Computed values

According to evGW0@PBEsol, BaScSiF [#129] (-0.75% biaxial strain in the (100) plane) has a calculated band gap of 1.78 eV. According to HSE, AuNiSb₂ (gold nickel antimonide) [#164] has a calculated band gap of 0.00 eV. According to HSE, In₂Ga₃P₄Sb [#8] has a calculated band gap of 1.27 eV. At the HSE level, alpha-strontium metasilicate (+0.8% biaxial strain in the (100) plane) shows a calculated band gap of 6.35 eV. At the HSE level, RuAl3 [P4/nmm] shows a calculated band gap of 0.00 eV. According to HSE12s+SOC, CaLiZrIn [F-43m] has a calculated band gap of 0.00 eV. At the r²SCAN level, wurtzite zinc(II) oxide (+2% uniaxial strain along [11-20]) shows a calculated band gap of 1.21 eV. Experimentally, unstrained ZnO (P63mc) has a band gap of 3.35 eV (300 K). According to AM05, Cu₆BSn₂ [#225] has a calculated band gap of 0.00 eV. At the DFT-LDA level, NbNi₂ intermetallic [#63] (+1.6% biaxial strain in the (001) plane) shows a calculated band gap of 0.00 eV. At the DFT-LDA level, WMoS4 [P-6m2] shows a calculated band gap of 0.84 eV. As measured, WMoS4 (alloy, P63/mmc) has a band gap of 1.4 eV (photoluminescence at ambient conditions). At the HISS level, HfVS₂Se₂ [#12] shows a calculated band gap of 0.00 eV. According to DD-RSH-CAM, Mg₃SSe₂ [#71] (-2% biaxial strain in the (001) plane) has a calculated band gap of 2.97 eV. At the DFT-LDA level, BiSeO [#139] (at 2 GPa) shows a calculated band gap of 0.20 eV. At the WC level, LaCu₂B₂C [#139] (on the lattice of LaIr2B2C) shows a calculated band gap of 0.00 eV. At the HSE level, ordered In₀.₃₇₅Ga₀.₆₂₅As [#156] (on the lattice of In3Ga5Sb8) shows a calculated band gap of 0.00 eV. At the HSEsol level, CsAuS₂ (cesium gold sulfide) [#127] (on the lattice of RbAuS2) shows a calculated band gap of 1.84 eV. According to AM05, Zr6Zn2P [P-62m] has a calculated band gap of 0.00 eV. According to GGA-PBEsol, Y₂CrN₃ (yttrium chromium nitride) [#12] has a calculated band gap of 0.00 eV. According to DFT-LDA, HfNiCuIn [F-43m] has a calculated band gap of 0.00 eV. According to PBEsol+DMFT, TiTaSe [P4/nmm] has a calculated band gap of 0.00 eV. According to PBEsol0, CdAlSbSe [R3m] (-3.6% biaxial strain in the (0001) plane) has a calculated band gap of 1.57 eV. At the rev-vdW-DF2 level, AgBrCl [#10] shows a calculated band gap of 0.00 eV. According to B3PW91, TiS₂ (titanium(IV) sulfide) [#14] has a calculated band gap of 1.27 eV. In the lab, TiS2 (C6, P-3m1) shows an optical gap of 0.7 eV (298 K, Ti1+xS2, x near 0). At the WC level, Pd₂CuSn₄ intermetallic [#166] (+3.6% shear strain between [0001] and [1-100]) shows a calculated band gap of 0.00 eV. At the HSE level, Ga₃PN₂ [#36] shows a calculated band gap of 2.90 eV. According to HISS+SOC, Ga₅Al₃TeSe₇ [#156] (-2.25% biaxial strain in the (0001) plane, other dimensions held) has a calculated band gap of 0.57 eV. According to HISS, Sc₂TiO (scandium titanium oxide) [#65] has a calculated band gap of 0.00 eV. According to r²SCAN, SrMgIrGa intermetallic [#160] has a calculated band gap of 0.00 eV. According to GW (G0W0@HSE06), NaS (sodium disulfide) [#160] (on the lattice of NaSe) has a calculated band gap of 3.52 eV. According to HSE, TiV3 [Fm-3m] has a calculated band gap of 0.00 eV. At the r²SCAN+SOC level, Al₃B₃As₄Sb₂ [#156] (+0.75% biaxial strain in the (0001) plane) shows a calculated band gap of 0.00 eV. At the HSE level, HfSi (hafnium monosilicide) [#225] shows a calculated band gap of 0.00 eV.